DFT results

## fcc aluminum, +1% uniaxial strain along [110], other dimensions held
r²SCAN results
electron-phonon coupling constant λ: 0.388
electron MFP at 300 K: 26.12 nm
measured: unstrained Al (fcc, Fm-3m): electron–phonon coupling constant = 0.42 (proximity tunnelling spectroscopy)

## Al5Co (P2/m, #10)
EAM (force field) results
GH: 40.23 GPa
polycrystalline Young's modulus (Hill): 105.3 GPa
VRH Poisson's ratio: 0.309
longitudinal wave speed cL in a polycrystal: 6.500 km s⁻¹
transverse acoustic velocity vT in polycrystalline form: 3.419 km s⁻¹
θD from elastic constants: 455.7 K

## rock-salt CaS (Fm-3m)
GGA-PBEsol results
me*: 0.40 m₀

## CdS2Zn (P6_3mc, #186)
rev-vdW-DF2 results
remark: doubtful: it includes the strain energy of another functional's geometry
formation energy per atom: -0.80 eV atom⁻¹

## γ-CuI (F-43m)
GFN1-xTB (tight binding) results
GH: 16.99 GPa
polycrystalline Young's modulus (Hill): 46.07 GPa
C11: 66.54 GPa
C12: 46.50 GPa
C44: 24.20 GPa
VRH Poisson's ratio: 0.356
measured: C11 = 45.1 GPa (sphalerite), C12 = 30.7 GPa (sphalerite), C44 = 18.2 GPa (sphalerite)

## Lu (P63/mmc)
GGA-PBE results
electronic density of states near the Fermi level (within about 0.2 eV): 1.710 states/eV per atom
mean carrier speed at the Fermi energy: 3.045 10⁵ m/s

## B2 ruthenium aluminide, +1.6% uniaxial strain along [110], other dimensions held
r²SCAN results
electronic density of states near the Fermi level (within about 0.2 eV): 0.762 states/eV per atom
mean carrier speed at the Fermi energy: 5.738 10⁵ m/s
free-carrier plasma energy averaged over all directions: 7.914 eV
(ρλ)_avg over directions: 5.639 10⁻¹⁶ Ω m²
strain energy per atom: 3.989 meV/atom
uniaxial tensile stress (negative in compression): 5.901 GPa

## body-centered cubic tantalum metal
GGA-PBE results
cell volume per atom: 18.3 Å³ per atom
measured: volume = 18.01 Å³/atom (diffraction)

## titanium trialuminide (TiAl3) (Fmmm, #69)
r²SCAN results
electronic density of states near the Fermi level (within about 0.4 eV): 0.429 states/eV per atom

## AlBN2 (R3m), +1.6% biaxial strain in the (0001) plane, other dimensions held
HSE06@PBE results
calculated electronic band gap: 4.50 eV

## MoTaW2 (P4mm, #99)
optB88-vdW results
formation energy per atom: -0.11 eV atom⁻¹

## hcp Cd (P63/mmc), -0.8% uniaxial strain along [0001]
r²SCAN results
electronic density of states near the Fermi level (within about 0.2 eV): 0.206 states/eV per atom
mean carrier speed at the Fermi energy: 14.91 10⁵ m/s